crystal & space group & system & theory & remark & result & measured \\
\hline
orthorhombic InAlPAs & Pmm2 & - & PBE0 & - & theoretical minimum direct band gap 2.289 eV & - \\
tetragonal GeSi$_5$ & I$\bar{4}$m2 & - & PET-MAD-S 1.6 (machine-learned potential) & - & cell volume per atom 20.6 A^3/atom & - \\
rhombohedral YFe$_3$ & R$\bar{3}$m & uniaxial [0001] strain of +0.75% & PBEsol & - & net magnetic moment μ 1.21 μB/atom & unstrained YFe3 (R-3m): saturation moment per atom 1.31 μB \\
rhombohedral SnHfO$_3$ & R$\bar{3}$ & - & optB88-vdW & - & theoretical VBM–CBM gap 2.49 eV & - \\
1T-chromium diselenide & - & (0001) plane strained biaxially by +0.75% & r2SCAN & - & theoretical VBM–CBM gap 0.00 eV & CrSe2 (1H (trigonal prismatic) monolayer, P63/mmc): band gap 0.75 eV (monolayer, film, nanostructure, scanning tunneling spectroscopy) \\
tetragonal YBiAl$_2$O$_6$ & I$\bar{4}$2m & - & PBEsol0 & - & theoretical minimum direct band gap 4.443 eV & - \\
trigonal K$_2$AgBr$_3$ & P$\bar{3}$m1 & - & PBEsol & doubtful & hole effective mass m$_h$* harmonically averaged over directions 1.357 m₀ & - \\
HfZrGe2O8 & P2 & - & LDA & doubtful: it includes the strain energy of another functional's geometry & ΔE$_f$ -2.86 eV per atom & - \\
Rb2MnFeF6 & P4/mmm & - & PBE+U & - & largest atomic spin magnetic moment 4.660 Bohr magnetons & - \\
rutile-type zirconium(IV) oxide & P4$_2$/mnm & (001) plane strained biaxially by +3.6% & PBEsol & without LO-TO splitting & maximum zone-center phonon frequency (no LO-TO splitting) 708 1/cm & unstrained ZrO2 (monoclinic, P21/c): highest zone-centre phonon 753 cm⁻¹ (powder, Raman spectroscopy) \\
PdMnO3 & Pmma & - & PBE+U & - & cell volume per atom 11.6 A^3/atom & - \\
orthorhombic W$_4$Ag$_3$ & Fmm2 & uniaxial [001] strain of -4.5% & r2SCAN & - & unit-cell edge length a 3.244 angstrom; lattice parameter b 4.411 angstrom; c-axis lattice parameter 31.36 angstrom; ρ 15.68 g cm⁻³; mean nearest-neighbour distance 2.721 angstrom; minimum distance from Ag to its nearest neighbors 2.737 angstrom & - \\